When B2 RuV (space group Pm3̄m) ((110) in-plane biaxial strain of +1%) is calculated with r2SCAN+D3(BJ)-ATM, the density of states within about 0.2 eV of the Fermi level is 1.545 states/eV per atom, the mean Fermi velocity is 3.127 10⁵ m/s, the energy relative to the unstrained cell is 3.328 meV/atom and the mean in-plane stress, positive in tension is 3.788 GPa.

When Cd4S2SeTe (space group R3m) (+1.5% uniaxial strain along [1-100], other dimensions held) is calculated with r2SCAN0+SOC, the calculated band gap is 1.35 eV.

In experiments on AlSb (sphalerite, F-43m) at ambient pressure, the thermal conductivity is 60 W/(m K) (300 K). We ran r2SCAN on AlSb (aluminum antimonide) (at 3 GPa) and found that its mean lattice thermal conductivity at 300 K is 57.66 W/(m K) and its mean lattice thermal conductivity at 300 K with a single isotope of each element is 59.25 W/(m K).

When Cd3Se2Te (space group I-4m2) is calculated with SevenNet-l3i5+D3(BJ) (machine-learned potential), the volume is 30.6 Å³/atom.

Experiment gives ZnO (P63mc) a highest zone-centre phonon of 552 cm⁻¹ (the silent B1 mode, at 10 K, by inelastic neutron scattering, on a single crystal). When ZnO (zinc oxide) is calculated with PBEsol (remark: without LO-TO splitting), the highest zone-center phonon is 530 cm-1.

We ran r2SCAN+D3(BJ) on S₂Se₂SnTi (space group Pm) (at 4 GPa) and found that its lowest optical phonon at the zone centre (negative if imaginary) is 44.58 cm⁻¹.

When ZrSi5C6 (space group R3) is calculated with LAK, the electron effective mass is 0.50 m_e.

When HfV₂N (hafnium vanadium nitride) (space group P4/nmm) is calculated with r2SCAN, the density of states within about 0.2 eV of the Fermi level is 0.848 states/eV per atom.

When ordered Ta₁.₅Nb₂.₅Pt (space group Amm2) is calculated with PBEsol, the formation energy is -0.22 eV/atom.

When Au₂BO₄Sc (space group I4̄) is calculated with r2SCAN, the volume is 12.3 Å³/atom.

When ScRhCuSi₂ (scandium rhodium copper silicide) (space group F222) is calculated with LDA, the calculated band gap is 0.00 eV.

We ran HSE06+D3 on Cl₃Ge (space group R3̄) (cell parameters taken from SiCl₃) and found that its calculated band gap is 4.87 eV.

We ran r2SCAN on the Co-Cu compound CoCu₅ (space group P4/mmm) and found that its density of states within about 0.2 eV of the Fermi level is 0.391 states/eV per atom, its spin polarisation near the Fermi level is -32.76 % and its largest spin moment on one atom is 1.946 μB.

When ZnAlGaSe3Te (space group P1) is calculated with PBEsol, the formation energy is -0.61 eV/atom.

When the Ti-Pt compound TiPt₅ (space group Cmmm) is calculated with SevenNet-l3i5 (machine-learned potential), the lowest optical phonon at the zone centre (negative if imaginary) is 79.20 cm⁻¹.

When KTl₂InF₄ (potassium thallium indium fluoride) (space group Pm) is calculated with PET-MAD-S 1.6 (machine-learned potential) (remark: doubtful: the cell and its end members may not have kept one structure), the energy of mixing from KTl3F4 and KIn3F4 in the Pm structure is -7.593 meV/atom.

We ran PBEsol on SrCd2Sn2 (space group I4/mmm) (remark: without LO-TO splitting) and found that its highest zone-center phonon is 167 cm-1.

When Cu₂MgS₂Se₂Si (space group Fmm2) is calculated with r2SCAN, the volume is 20.1 Å³/atom.

We ran r2SCAN+D3(BJ) on K4Ta3NbO12 (space group Im-3m) (remark: without LO-TO splitting) and found that its highest zone-center phonon is 901 cm-1.

We ran OFR2 on Lu₄NO₃ (space group Pm3̄m) (cell parameters taken from Sc₄NO₃) and found that its density of states within about 0.2 eV of the Fermi level is 0.218 states/eV per atom.

When the Ir-Ru compound IrRu₂ (space group I4/mmm) (cell parameters taken from IrPt₂) is calculated with r2SCAN+SOC, the density of states within about 0.2 eV of the Fermi level is 1.065 states/eV per atom.

We ran r2SCAN on Ba₂HgAuAs₂ (barium mercury gold arsenide) (space group P6̄m2) and found that its volume is 29.0 Å³/atom.

We ran r2SCAN on Co₃GeMn₃Si₂Zr₃ (space group Imm2) and found that its calculated band gap is 0.47 eV.

We ran PBEsol on the Ag-In-Au compound AgInAu (space group Ima2) (remark: without LO-TO splitting) and found that its highest zone-center phonon is 202 cm-1.

We ran DD-r2SCANH on ordered In₀.₅Al₀.₂₅Ga₀.₂₅P₀.₇₅As₀.₂₅ (space group Cm) and found that its calculated band gap is 1.88 eV.

When LaHgS₂ (lanthanum mercury sulfide) (space group Pmma) (cell parameters taken from LaAuS₂) is calculated with MACE-MPA-0 (machine-learned potential) (remark: without LO-TO splitting), the highest zone-center phonon is 309 cm-1.

When the Nb-Pt-Ag compound NbPt₂Ag (space group P4/mmm) is calculated with PET-OMat-S (machine-learned potential), the formation energy is -0.32 eV/atom.

When BaAg₂F₈ (barium silver fluoride) (space group I422) is calculated with SevenNet-l3i5 (machine-learned potential), the formation energy is -1.89 eV/atom.

We ran PET-OMat-S+D3(BJ) (machine-learned potential) on HfSnPtSe₆ (hafnium tin platinum selenide) (space group R3) ((0001) in-plane biaxial strain of -1.2%) and found that its volume is 23.4 Å³/atom.

When ordered InAs₀.₂₅Sb₀.₇₅ (space group R3m) is calculated with MACE-MPA-0 (machine-learned potential) (remark: without LO-TO splitting), the highest zone-center phonon is 192 cm-1.

When Rb2HfCl4Br2 (space group I4/mmm) is calculated with GAM (remark: doubtful), the hole mass (harmonic mean over directions) is 1.578 m_e.

We ran PET-OMat-S (machine-learned potential) on Hf2TiMnAl3 (space group P6mm) and found that its transverse speed of sound in a polycrystal is 2.846 km/s and its elastic Debye temperature is 367.5 K.